DFT results

Calculations on IrPtNi$_2$Si$_4$ (Pm, #6) with MACE-MPA-0 (machine-learned potential) yield a mean atomic volume of 13.6 Å3/atom.

With PBE, we obtain for Sc2Fe4Nb2Si7 (I4/mmm) a net magnetic moment μ of 0.10 Bohr magnetons per atom.

With HSE06, we obtain for KLiTa2O6 (R3) a computed E$_{gap}$ of 6.16 eV.

With HSE06@PBE, we obtain for In$_2$Ga$_3$AsN$_4$ (P1, #1) (+0.8% uniaxial strain parallel to [001]) a computed E$_{gap}$ of 1.12 eV.

Calculations on Zr$_2$S$_3$Te (P3m1, #156) with optB88-vdW (remark: doubtful: it includes the strain energy of another functional's geometry) yield an E$_f$ of -1.43 eV/atom.

With PBEsol, we obtain for CdPd$_6$Au (P4/mmm, #123) a computed E$_{gap}$ of 0.00 eV.

With CHGNet 0.3.0 (machine-learned potential), we obtain for spinel cadmium selenochromite (Fd$\bar{3}$m, #227) (+2% uniaxial strain parallel to [111]) a strain energy of 1.229 meV per atom and a stress along the uniaxial loading direction (positive for tension) of 0.915 GPa.

With PBE, we obtain for B4AsSb3 (P-4m2) an effective mass of electrons of 0.34 m0.

With PBE, we obtain for barium titanium oxide (Amm2, #38) ((010) in-plane biaxial strain of -3%) a minimum optical phonon frequency ω$_{min}$ at the Γ point (imaginary modes negative) of 150.7 cm-1, an ε$_∞$ (isotropic average) of 5.774 and a zero-frequency electronic refractive index (directional average) of 2.403. Experimentally, unstrained BaTiO3 (P4mm) has an electronic permittivity of 5.8 (from n squared). Experimentally, unstrained BaTiO3 (orthorhombic, Amm2) has a refractive index of 2.395 (at 589 nm, least principal value).

Calculations on TiSiC2 (P3m1) (-0.5% uniaxial strain along [0001]) with PBEsol yield a lattice constant a of 3.246 angstrom, a unit cell dimension c of 5.032 angstrom, a crystal density of 3.617 g/cm³, a mean nearest-neighbour (NN) spacing of 1.912 angstrom, a d$_{min}$(C–first shell) of 1.879 angstrom and a d$_{max}$ from C to its first coordination shell of 2.108 angstrom.

Calculations on InBNAs (P3m1, #156) with PBE yield a compression modulus of 109 GPa.

With GFN1-xTB (tight binding), we obtain for palladium a Hill-averaged shear modulus G$_H$ of 8.16 GPa, a VRH Young's modulus of 24.03 GPa, a c$_{11}$ of 151.6 GPa, a c$_{12}$ of 149.2 GPa and a c$_{44}$ of 21.65 GPa. Measurements on Pd (Fm-3m) find a shear modulus of 44 GPa (fcc), a Young's modulus of 117 GPa (fcc), a C11 of 227.1 GPa (single crystal, 300 K), a C12 of 173 GPa (single crystal, 298 K) and a C44 of 71.7 GPa (single crystal).

Calculations on InGaN$_2$ (P3m1, #156) with PBEsol yield a lattice constant a of 3.354 angstrom, a unit cell dimension c of 5.501 angstrom, a crystal density of 6.587 g/cm³ and a mean nearest-neighbour (NN) spacing of 1.993 angstrom.

With PBE+D3(BJ), we obtain for Sn$_2$HfS$_6$ (P$\bar{3}$m1, #164) a mean atomic volume of 22.2 Å3/atom.

Calculations on Pb$_2$SSe (P3m1, #156) with PBEsol yield an E$_f$ of -0.42 eV/atom.

With PBE, we obtain for HfZrSi$_2$O$_8$ (I$\bar{4}$m2, #119) ((110) in-plane biaxial strain of -0.5%) an out-of-plane strain normal to (110) of 0.583 %.